HSE06+D3 predicts that HfZr3S3Se5 in Cm has a lattice constant a of 25.78 Å, a lattice constant b of 3.724 Å, a lattice constant c of 6.436 Å, a density of 5.229 g/cm³, a mean distance to the nearest neighbour of 2.597 Å and a β of the conventional cell of 104.2 °.
LDA (VWN) predicts that ZrTiSe4 in P2/m has a density of states within about 0.2 eV of the Fermi level of 0.221 states/eV per atom.
DFT (PBEsol) predicts that ZrS (zirconium monosulfide) in P4/nmm (+1% uniaxial strain along [100]) has a volume of 17 Å³ per atom. As measured, unstrained ZrS (P4/nmm) has a volume of 19.88 Å³/atom (diffraction).
DFT (PBEsol) predicts that FeCoNi3 in R3m (at 16 GPa) has a density of states within about 0.2 eV of the Fermi level of 1.029 states/eV per atom, a spin polarisation near the Fermi level of -56.61 % and a largest spin moment on one atom of 2.197 μB.
DFT (r2SCAN) gives Li3TaO4 (lithium orthotantalate) in Pmma (remark: doubtful: it includes the strain energy of another functional's geometry) an energy relative to the Pmn21 order of 143.5 meV/atom.
r2SCAN+rVV10 predicts that LaIrFeB2 in I-4m2 has an energy of formation of -0.5 eV per atom.
rVV10 predicts that CH6BF4N3 in R3m (at 2 GPa) (remark: doubtful) has a mean electron mass of 2.24 electron masses.
revTPSS predicts that SnSb3 in R-3m has an energy of formation of 0.0 eV per atom.
DFT (PBEsol) gives Au2SiSe3 in Cc an energy of formation of -0.1 eV per atom.
DFT (r2SCAN) gives CaYB2S6 in R-3 (at 1 GPa) a change in volume of -1.996 %.
hybrid DFT (HSE06) predicts that Zn6Te5S in I222 has a computed smallest direct gap of 1.448 eV.
PET-OMAD-S (machine-learned potential) gives HfZrInAl in P4mm (remark: without LO-TO splitting) a top optical phonon of 316 cm⁻¹.